DFT results

| compound | space group | case | theory | calculated E_gap [eV] | measured |
|---|---|---|---|---|---|
| InGaWO₆ | P-31c | - | DFT-HSE06 | 4.03 | - |
| MgAg₂MnO₄ | P2/m | biaxially strained by -1.5% in the (001) plane | DFT-HSE06 | 1.51 | - |
| Ag₂HfWO₆ | R3 | - | DFT-PBEsol | 1.97 | - |
| YSiGe | P-6m2 | P-6m2 order with 100% unlike pairs | DFT-HSE06 | 0.00 | - |
| zinc-blende CdS | F-43m | +0.75% shear strain between [110] and [001] | DFT-HSE06 | 2.08 | unstrained CdS (sphalerite, F-43m): band gap = 2.42 eV (298 K) |
| Ag₃HfF₇ | Cm | [100] axis strained uniaxially by -2.4% | mBJ | 3.74 | - |
| PbCdSe2 | P3m1 | at 8 GPa | DFT-HSE06 | 0.84 | - |
| Ag₄In₄Se₅S₃ | P1 | biaxially strained by -1% in the (001) plane | GW (G₀W₀@r2SCAN) | 0.97 | - |
| GeH₃Cl | Cmc2₁ | biaxially strained by -2% in the (001) plane | r2SCAN+D3(BJ) | 5.20 | - |
| Pd₂Au₃In₃ | P-62m | - | DFT-r2SCAN | 0.00 | - |
| FeTaTe₃ | P2₁/m | ferromagnetic (010) planes stacked antiferromagnetically | DFT (LDA) | 0.00 | - |
| C₁₀H₁₀Br₂N₂Pd | C2/m | biaxially strained by -3% in the (100) plane | DFT-HSE06 | 3.49 | - |
| BaSrTi2Sn4O12 | I4mm | +1% biaxial strain in the (001) plane | evGW0@r2SCAN | 3.35 | - |
| RuFe₂ZnC | P4/mmm | pressure: 15 GPa | BLYP | 0.00 | - |
| La2SnBr2 | R-3m | -2% biaxial strain in the (0001) plane | r2SCAN+D3(BJ) | 0.26 | - |
| AuCu3-type PuAl₃ | - | biaxially strained by +4.5% in the (001) plane | mBEEF | 0.00 | - |
| GaAlNBi | Pmn21 | +3.6% biaxial strain in the (010) plane, other dimensions held | HSE06+D3(BJ) | 0.00 | - |
| cubic antiperovskite Ca₃GeO | - | biaxially strained by +3% in the (001) plane | HSE12s | 0.24 | Ca3GeO (Imma): optical gap = 0.8 eV (from a Tauc plot for a direct gap, at room temperature, by diffuse reflectance, on a pressed powder) |
| Ni₅Ag₃ | Pmm2 | - | DFT-PBEsol | 0.00 | - |
| KOsOBr₄ | C2/m | - | TASK | 0.00 | - |
| AlO | Imm2 | lattice fixed to that of GaO | r2SCAN-L | 2.68 | - |
| BaMoO₄ | I4₁/a | pressure: 16 GPa | DFT-HSE06 | 5.60 | BaMoO4 (scheelite, I41/a) at ambient pressure: optical gap = 4.47 eV (powder, ball-milled 30 min at 850 rpm, crystallite size 27 nm, UV-Vis absorption) |
| CuAgGa4As2Te4 | C222 | - | HSEsol | 0.64 | - |
| C₃H₅N₉ | P-1 | biaxially strained by +1% in the (001) plane | HISS | 5.20 | - |